Simulation summary

Formula  Space group  Case  measured  Method  Remark  Result
beta-gallium monosulfide  -  -  C11 155 GPa (β, neutron scattering), C12 33 GPa, C13 15 GPa (β, single crystal, Brillouin scattering), C33 35.8 GPa (β, single crystal, Brillouin scattering), C44 13.3 GPa (β, neutron scattering), C66 44.3 GPa (Brillouin scattering by Polian et al.)  BLYP  it relaxed far from the starting structure; from a calculation that gave no moduli  elastic stiffness coefficient c11 58.5 GPa; elastic stiffness coefficient c12 12.9 GPa; elastic stiffness coefficient c13 0.0 GPa; elastic stiffness coefficient c33 0.1 GPa; elastic stiffness coefficient c44 0.0 GPa; elastic stiffness coefficient c66 22.8 GPa
marcasite FeTe2  Pnnm  -  a = 5.29, b = 6.27, c = 3.86 Å (on the paper's own axes)  MS2  -  a-axis length 5.194 Å; unit-cell parameter b 6.201 Å; c-axis length 3.864 Å
rock-salt CsH  Fm-3m  on the r2SCAN+rVV10 structure  cohesive energy 82 kcal/mol  diffusion Monte Carlo  -  energy required to separate the solid into free neutral atoms 1.80 eV/atom
rubidium tetrachloroaurate(III) (RbAuCl4)  C2/c  on the r2SCAN+rVV10 structure  -  DD-RSH-CAM with spin-orbit coupling  -  theoretical min. direct gap 4.85 eV
NaB15  Imma  -  a = 5.847, b = 10.298, c = 8.415 Å (diffraction, on the paper's own axes)  revPBE  -  a-axis length 5.876 Å; unit-cell parameter b 10.349 Å; c-axis length 8.462 Å
Ba3 O13 V4  C2/c  -  -  BLYP  it relaxed far from the starting structure; of the electrons alone, at long wavelengths  optical index n 1.82; linear birefringence 0.0475
GdB6  Pm-3m  -  -  HSEsol  in its own antiferromagnetic order  magnetic moment per atom 0.00 μB per atom
Fe3 Y1  R-3m  -  saturation moment per atom 1.31 μB  r²SCAN  -  magnetic moment per atom 1.62 μB per atom
cubic nickelous oxide  -  -  band gap 3.7 eV (rock salt)  LAK  -  theoretical band gap Eg 2.80 eV
Magnéli phase tetravanadium heptoxide  -  -  formation enthalpy -2663.6 kJ/mol, or -2.5097 eV/atom (298 K)  vdW-DF3-opt2  -  formation energy per atom -2.55 eV/atom
spinel CdCr2Se4  Fd-3m  -  a = 10.721 Å (spinel)  r2SCAN+D4  -  a-axis length 10.764 Å
In2 Li2 S6 Si1  Cc  -  band gap 3.61 eV (powder)  r2SCANh  -  theoretical min. direct gap 3.31 eV
rutile-type iron difluoride  -  -  formation enthalpy -706 kJ/mol, or -2.44 eV/atom (298 K)  optB88-vdW  -  formation energy per atom -2.10 eV/atom
B1 Li2 Pt3  P4332  -  volume 12.84 Å³/atom (diffraction)  rev-vdW-DF2  -  average volume per atom 13.1 Å³ per atom
D8₈ Mn5Si3  -  -  a = 6.91, c = 4.81 Å (D8_8)  B3LYP  -  a-axis length 7.115 Å; c-axis length 4.970 Å
Eu1 Ge3 Ir1  I4mm  -  -  r²SCAN  -  elastic stiffness coefficient c33 175 GPa; elastic stiffness coefficient c44 43.1 GPa; elastic stiffness coefficient c66 45.4 GPa